First-principles data

With HSE06+D3(BJ), we obtain for Bi3SbSe3Te3 (R3m, #160) a calculated electronic band gap of 0.69 eV.
Calculations on Ta3Ir (Pm-3n, #223) with MACE-MPA-0 (machine-learned potential) yield a GH of 96.97 GPa, a Hill Young's modulus EH of 264.8 GPa, an elastic stiffness coefficient c11 of 490.0 GPa, an elastic stiffness coefficient c12 of 247.2 GPa, an elastic stiffness coefficient c44 of 83.41 GPa and a VRH Poisson's ratio of 0.365.
Calculations on TiZrCrRu (P4mm) with DFT-PBEsol yield an electronic DOS in a window of about ±0.2 eV centered on the Fermi energy of 0.984 states/eV per atom, an average electron speed at the Fermi level of 3.427 10⁵ m/s, a spin polarization near the Fermi level of -44.32 %, a GH of 73.47 GPa, a Hill Young's modulus EH of 192.1 GPa and an elastic stiffness coefficient c11 of 291.0 GPa.
With DFT-PBEsol, we obtain for HgZn5S3Se3 (P3m1) an elastic stiffness coefficient c13 of 43.26 GPa, an elastic stiffness coefficient c33 of 124.0 GPa, an elastic stiffness coefficient c44 of 23.81 GPa, a VRH Poisson's ratio of 0.323, a polycrystalline P-wave velocity of 4.358 km s⁻¹ and a polycrystalline shear wave velocity of 2.230 km s⁻¹.
Calculations on TlNaCdSnS4 (I-4, #82) with hybrid DFT (HSE06) (remark: without LO-TO splitting) yield a highest phonon wavenumber at q = 0 (without LO–TO splitting) of 354 cm⁻¹.
Calculations on SnSi4Ge2C (Pm, #6) ((001)-plane biaxial strain: +2%, cell clamped out of plane) with optPBE-vdW yield an electronic DOS in a window of about ±0.2 eV centered on the Fermi energy of 0.122 states/eV per atom, an E(ε) − E(0) of 8.835 meV atom⁻¹ and an average of the two in-plane principal stresses (tension taken as positive) of 3.400 GPa.
Calculations on Hf2Si3Ge5 (R3m, #160) with DFT (LDA) (remark: doubtful: it includes the strain energy of another functional's geometry) yield an enthalpy of formation of 0.29 eV atom⁻¹.
With MEAM (force field), we obtain for B19 VPt (ε_[010] = +0.8%, uniaxial) a V/N of 14.1 A^3/atom. In experiments on unstrained VPt (P4/mmm), the volume is 14.08 Å³/atom (diffraction).